r2SCAN meta-GGA gives Cd2AsBr (I-42d, tetragonal) a frequency of the lowest Γ-point optical mode (negative values denote imaginary frequencies) of 28.59 cm⁻¹.
DFT (PBEsol) predicts that NaK2AgO2 (I4/mmm) has a hole eff. mass (directional harmonic avg.) of 2.138 m_0, a shear modulus (VRH average) of 18.10 GPa, an E_Hill of 46.39 GPa, an elastic constant C11 of 60.09 GPa and an elastic constant C12 of 11.49 GPa.
r2SCAN meta-GGA gives PbFeF6 (R-3, rhombohedral) (lattice parameters set to FeSnF6 values) (remark: without LO-TO splitting) an ω_max(Γ) of 468 cm⁻¹.
DFT-LDA gives ordered AuMg0.5Zn0.5 (P4/mmm, tetragonal) a DOS within ~0.2 eV of E_F of 0.227 states/eV per atom.
vdW-DF3-opt2 predicts that AgBa2O4 (I4/mmm, tetragonal) (remark: doubtful: the average over energy may be far from the value at the Fermi level itself, and can even change the other way) has a DOS within ~0.2 eV of E_F of 0.207 states/eV per atom.
vdW-DF predicts that CuV (Pmma, orthorhombic) (lattice parameters set to VPt values) has a DOS within ~0.2 eV of E_F of 1.155 states/eV per atom and a mean magnitude of the group velocity on the Fermi surface of 2.503 10⁵ m/s.
DFT-LDA gives AlAg3 (P-6m2, hexagonal) a computed band-gap energy of 0.00 eV.
r2SCAN meta-GGA gives VIrCo (P63/mmc) a frequency of the lowest Γ-point optical mode (negative values denote imaginary frequencies) of 121.0 cm⁻¹.
Experimentally, unstrained WP2 (Cmc21) has a band gap of 0 eV (a metal, no gap). DFT (PBEsol) gives β-WP2 (ε_biax = -1% in the (100) plane) a computed band-gap energy of 0.00 eV.
r2SCAN meta-GGA predicts that ZnHf2N (R-3m, rhombohedral) (ε_biax = -2.4% in the (0001) plane) has a mean atomic volume of 15.0 Å^3/atom.
SCAN0 predicts that Pb2Zn2S3Te (R3m) (on the lattice of Cd2Zn2S3Te) has a computed band-gap energy of 1.47 eV.
DFT (PBEsol) gives Rh2BaO6 (P-31m, trigonal) (lattice parameters set to CaRh2O6 values) a nearest-neighbor distance averaged over all atoms of 1.968 Å and a mean bond length between the Ba site and its 6 nearest neighbours of 2.467 Å.